Computed values

DFT (PBEsol) predicts that WNiRu3 in Cm has a density of electronic states g(E) within roughly 0.2 eV on either side of the Fermi level of 0.823 states/eV per atom.
BLYP gives Cu3Sr2O5 in Cmmm (+2% equibiaxial strain in (010), other strain components zero) a density of electronic states g(E) within roughly 0.2 eV on either side of the Fermi level of 0.324 states/eV per atom.
HISS predicts that Al6AgRhRu2 in Amm2 has a density of electronic states g(E) within roughly 0.2 eV on either side of the Fermi level of 0.219 states/eV per atom.
WC gives HfAu4 in I4/m a density of electronic states g(E) within roughly 0.2 eV on either side of the Fermi level of 0.263 states/eV per atom.
DFT (PBEsol) gives InCoMn2N in P4/mmm a density of electronic states g(E) within roughly 0.2 eV on either side of the Fermi level of 0.917 states/eV per atom, a spin polarisation of the electronic states near the Fermi level of -18.45 % and a largest on-site spin moment of 1.581 Bohr magnetons.
r²SCAN+SOC gives Sr2IrRhZn4 in Amm2 (+1.12% shear strain between [001] and [100]) a density of electronic states g(E) within roughly 0.2 eV on either side of the Fermi level of 0.499 states/eV per atom.
DFT (r2SCAN) gives InPt3Mg4 in P4/mmm a density of electronic states g(E) within roughly 0.2 eV on either side of the Fermi level of 0.296 states/eV per atom.
vdW-DF-cx gives Ga3PdCa3Ge2 in P-62m (biaxially strained by +3% in the (0001) plane) a density of electronic states g(E) within roughly 0.2 eV on either side of the Fermi level of 0.312 states/eV per atom.
hybrid DFT (HSE06) predicts that WZr8 in I4/mmm has a density of electronic states g(E) within roughly 0.2 eV on either side of the Fermi level of 1.289 states/eV per atom.
DFT (PBEsol) gives AlCo3MoV3 in P-6m2 (keeping the Ti3MoCo3Al lattice) a density of electronic states g(E) within roughly 0.2 eV on either side of the Fermi level of 1.243 states/eV per atom.
hybrid DFT (HSE06) predicts that NbTa5 in P-3m1 (+1.5% [0001] uniaxial strain) has a density of electronic states g(E) within roughly 0.2 eV on either side of the Fermi level of 1.058 states/eV per atom.
DFT (r2SCAN) gives Co3Mn in P-6m2 a density of electronic states g(E) within roughly 0.2 eV on either side of the Fermi level of 0.858 states/eV per atom, a mean Fermi velocity ⟨vF⟩ of 2.720 10⁵ m/s, a spin polarisation of the electronic states near the Fermi level of -66.30 % and a largest on-site spin moment of 3.504 Bohr magnetons. Experimentally, Co0.75Mn0.25 (alloy, Fm-3m) has an ordered moment of 0.6 μB (for Co, average moment).
DFT (PBEsol) gives IrPtAg2Al4 in P4mm (-1.5% uniaxial strain along [100]) a density of electronic states g(E) within roughly 0.2 eV on either side of the Fermi level of 0.289 states/eV per atom, an E(ε) − E(0) of 1.513 meV/atom and a uniaxial stress (tension positive) of -2.248 GPa.
r²SCAN+D3(BJ) predicts that AlIn4N3As2 in Cm (-1% [010] uniaxial strain) has a density of electronic states g(E) within roughly 0.2 eV on either side of the Fermi level of 0.072 states/eV per atom.
DFT (r2SCAN) predicts that Pt4ZrHfSc2La2 in C222 (shear strain of +4.5% between the [100] and [001] directions) has a density of electronic states g(E) within roughly 0.2 eV on either side of the Fermi level of 0.821 states/eV per atom, an E(ε) − E(0) of 7.338 meV/atom and a σ_shear of 2.227 GPa.
DFT (PBEsol) gives PbNi6Cr in P4/mmm a density of electronic states g(E) within roughly 0.2 eV on either side of the Fermi level of 0.950 states/eV per atom, a spin polarisation of the electronic states near the Fermi level of 60.46 % and a largest on-site spin moment of 1.668 Bohr magnetons.
HSEsol predicts that Au2GaAl2 in Cmc21 (remark: doubtful) has a density of electronic states g(E) within roughly 0.2 eV on either side of the Fermi level of 0.243 states/eV per atom.
DFT (PBEsol) predicts that Ni5Co in C2/m (+2% equibiaxial strain in (001), other strain components zero) has a density of electronic states g(E) within roughly 0.2 eV on either side of the Fermi level of 1.372 states/eV per atom, a spin polarisation of the electronic states near the Fermi level of -76.18 %, a largest on-site spin moment of 1.755 Bohr magnetons, an E(ε) − E(0) of 13.09 meV/atom and an average in-plane stress (tensile positive) of 9.909 GPa.
r²SCAN+rVV10 predicts that Mn3CdO4 in Pmmm (remark: not the ground state) has a density of electronic states g(E) within roughly 0.2 eV on either side of the Fermi level of 0.139 states/eV per atom, a spin polarisation of the electronic states near the Fermi level of 99.98 % and a largest on-site spin moment of 4.558 Bohr magnetons.
DFT (PBEsol) gives Ti2Co3Ni2Al3 in P4mm (+1.5% uniaxial strain along [100]) a density of electronic states g(E) within roughly 0.2 eV on either side of the Fermi level of 0.743 states/eV per atom, a spin polarisation of the electronic states near the Fermi level of 0.58 %, a largest on-site spin moment of 0.531 Bohr magnetons, an E(ε) − E(0) of 0.132 meV/atom and a uniaxial stress (tension positive) of 1.458 GPa.
MS1 predicts that rock-salt TaC in Fm-3m has a density of electronic states g(E) within roughly 0.2 eV on either side of the Fermi level of 0.300 states/eV per atom and a mean Fermi velocity ⟨vF⟩ of 9.920 10⁵ m/s.
DFT (PBEsol) predicts that Cr2TiHf3Si4 in Amm2 (uniaxial [100] strain of +2%, laterally clamped) has a density of electronic states g(E) within roughly 0.2 eV on either side of the Fermi level of 0.548 states/eV per atom, an E(ε) − E(0) of 4.873 meV/atom and a uniaxial stress (tension positive) of 5.015 GPa.
vdW-DF3-opt2 predicts that SrMg2Hg6 in Immm (+3.6% biaxial strain in the (001) plane) has a density of electronic states g(E) within roughly 0.2 eV on either side of the Fermi level of 0.359 states/eV per atom.
DFT (r2SCAN) predicts that Pd2Si in P-62m (+2% biaxial strain in the (10-10) plane) has a density of electronic states g(E) within roughly 0.2 eV on either side of the Fermi level of 0.211 states/eV per atom, an E(ε) − E(0) of 4.434 meV/atom and an average in-plane stress (tensile positive) of 2.448 GPa.
DFT (r2SCAN) predicts that BaMn2Sn2 in I4/mmm has a density of electronic states g(E) within roughly 0.2 eV on either side of the Fermi level of 0.221 states/eV per atom and a largest on-site spin moment of 4.259 Bohr magnetons.
hybrid DFT (HSE06) predicts that Al2AgBa in R-3m (keeping the BaAgZn2 lattice) has a density of electronic states g(E) within roughly 0.2 eV on either side of the Fermi level of 0.745 states/eV per atom and a mean Fermi velocity ⟨vF⟩ of 4.087 10⁵ m/s.
DFT-LDA gives Ga4CoIrSc2 in Amm2 a density of electronic states g(E) within roughly 0.2 eV on either side of the Fermi level of 0.692 states/eV per atom.
DFT (r2SCAN) predicts that MgZnPt6 in Fm-3m has a density of electronic states g(E) within roughly 0.2 eV on either side of the Fermi level of 0.869 states/eV per atom.
DFT (r2SCAN) predicts that CuCa2O2Cl2 in I4/mmm has a density of electronic states g(E) within roughly 0.2 eV on either side of the Fermi level of 0.120 states/eV per atom.
DFT (PBEsol) predicts that SnCo2Pd5 in I4/mmm has a density of electronic states g(E) within roughly 0.2 eV on either side of the Fermi level of 0.939 states/eV per atom, a spin polarisation of the electronic states near the Fermi level of -66.74 %, a Hill-averaged shear modulus GH of 68.06 GPa, an E_VRH of 182.5 GPa, a C11 of 261.8 GPa and a C12 of 153.1 GPa.
revTPSS gives MoIn in P4/nmm a density of electronic states g(E) within roughly 0.2 eV on either side of the Fermi level of 0.492 states/eV per atom.
DFT (r2SCAN) gives GdMnRuGe2 in I-4m2 (+3% biaxial strain in the (001) plane, other dimensions held) a density of electronic states g(E) within roughly 0.2 eV on either side of the Fermi level of 0.295 states/eV per atom, a spin polarisation of the electronic states near the Fermi level of -35.76 % and a largest on-site spin moment of 6.892 Bohr magnetons.